{"compound": "Ti4IrPt", "space_group": "P4/mmm", "method": "MACE-MPA-0 (machine-learned potential)", "remark": "without LO-TO splitting", "highest-frequency Γ mode without LO–TO splitting [cm⁻¹]": 354}
{"compound": "Sb2Se2Te", "space_group": "R3m", "system": "-1% uniaxial strain along [0001]", "method": "r2SCAN+D3(BJ)", "remark": "without LO-TO splitting", "highest-frequency Γ mode without LO–TO splitting [cm⁻¹]": 195}
{"compound": "HfNbCN", "space_group": "Pmma", "method": "PBEsol", "remark": "without LO-TO splitting", "highest-frequency Γ mode without LO–TO splitting [cm⁻¹]": 746}
{"compound": "Ba2AuO2I", "space_group": "R-3m", "method": "PBEsol", "remark": "without LO-TO splitting", "highest-frequency Γ mode without LO–TO splitting [cm⁻¹]": 585}
{"compound": "SrPb2S3", "space_group": "P-3m1", "method": "PET-MAD-S 1.6 (machine-learned potential)", "remark": "without LO-TO splitting", "highest-frequency Γ mode without LO–TO splitting [cm⁻¹]": 245}
{"compound": "ordered Mo0.25W0.75S2", "space_group": "P-6m2", "method": "r2SCAN+rVV10", "remark": "without LO-TO splitting", "highest-frequency Γ mode without LO–TO splitting [cm⁻¹]": 452}
{"compound": "TiZr2V", "space_group": "F-43m", "method": "MACE-MPA-0 (machine-learned potential)", "remark": "without LO-TO splitting", "highest-frequency Γ mode without LO–TO splitting [cm⁻¹]": 141}
{"compound": "Hf2Cr3Mn", "space_group": "R-3m", "method": "PBEsol", "remark": "without LO-TO splitting", "highest-frequency Γ mode without LO–TO splitting [cm⁻¹]": 362}
{"compound": "PbSn", "space_group": "R-3m", "system": "-1% uniaxial strain along [1-100]", "method": "r²SCAN", "remark": "without LO-TO splitting", "highest-frequency Γ mode without LO–TO splitting [cm⁻¹]": 163}
{"compound": "MgGeAs2", "space_group": "I-42d", "method": "PBEsol", "remark": "without LO-TO splitting", "highest-frequency Γ mode without LO–TO splitting [cm⁻¹]": 288}
{"compound": "Al2SSe2", "space_group": "Imm2", "method": "PBEsol", "remark": "without LO-TO splitting", "highest-frequency Γ mode without LO–TO splitting [cm⁻¹]": 477}
{"compound": "La2Rh2Ag", "space_group": "P2/m", "method": "HSE12s", "remark": "without LO-TO splitting", "highest-frequency Γ mode without LO–TO splitting [cm⁻¹]": 157}
{"compound": "Ge3C", "space_group": "P-3m1", "system": "on the lattice of Si3C", "method": "r²SCAN", "remark": "without LO-TO splitting", "highest-frequency Γ mode without LO–TO splitting [cm⁻¹]": 729}
{"compound": "MgPd2Sn", "space_group": "Fm-3m", "method": "HSE06", "remark": "without LO-TO splitting", "highest-frequency Γ mode without LO–TO splitting [cm⁻¹]": 241}
{"compound": "CrIr3", "space_group": "Pm-3m", "system": "+2% uniaxial strain along [111]", "method": "MACE-MPA-0 (machine-learned potential)", "remark": "without LO-TO splitting", "highest-frequency Γ mode without LO–TO splitting [cm⁻¹]": 181}
{"compound": "YAl2", "space_group": "P6/mmm", "method": "r²SCAN", "remark": "without LO-TO splitting", "highest-frequency Γ mode without LO–TO splitting [cm⁻¹]": 373}
{"compound": "LiScNiSi", "space_group": "F-43m", "system": "+2.4% biaxial strain in the (001) plane, other dimensions held", "method": "PBEsol", "remark": "without LO-TO splitting", "highest-frequency Γ mode without LO–TO splitting [cm⁻¹]": 442}
{"compound": "W2GeP", "space_group": "P4mm", "method": "PET-OMAD-S (machine-learned potential)", "remark": "without LO-TO splitting", "highest-frequency Γ mode without LO–TO splitting [cm⁻¹]": 310}
{"compound": "CrCuTe4", "space_group": "P2/m", "method": "r²SCAN", "remark": "without LO-TO splitting", "highest-frequency Γ mode without LO–TO splitting [cm⁻¹]": 238}
{"compound": "Ta2GaC MAX phase", "space_group": "P63/mmc", "system": "+2.4% biaxial strain in the (0001) plane, other dimensions held", "method": "HSE06", "remark": "without LO-TO splitting", "highest-frequency Γ mode without LO–TO splitting [cm⁻¹]": 657}
{"compound": "CrSi2", "space_group": "Fddd", "system": "+3% biaxial strain in the (001) plane", "method": "rev-vdW-DF2", "remark": "without LO-TO splitting", "highest-frequency Γ mode without LO–TO splitting [cm⁻¹]": 494, "lab value": "CrSi2 (P6222): highest zone-centre phonon 456 cm⁻¹ (the highest Raman-active mode, at 295 K, by Raman spectroscopy, on a single crystal)"}
{"compound": "Sr2Ru4Si2AsP", "space_group": "Amm2", "system": "-3% uniaxial strain along [010]", "method": "MACE-MPA-0 (machine-learned potential)", "remark": "without LO-TO splitting", "highest-frequency Γ mode without LO–TO splitting [cm⁻¹]": 364}
{"compound": "NaLaAuBi", "space_group": "F-43m", "method": "PET-OMat-S (machine-learned potential)", "remark": "without LO-TO splitting", "highest-frequency Γ mode without LO–TO splitting [cm⁻¹]": 148}
{"compound": "MoAg2", "space_group": "R-3m", "method": "EAM (force field)", "remark": "without LO-TO splitting", "highest-frequency Γ mode without LO–TO splitting [cm⁻¹]": 174}